C7H6N2O8 (C2): theory against experiment

Volume. Measurements give 10.34 Å³/atom (293 K, diffraction). Calculations give 9.44 Å³/atom with r2SCAN+rVV10, 9.624 Å³/atom with r2SCAN+D3(BJ) and 9.729 Å³/atom with rVV10.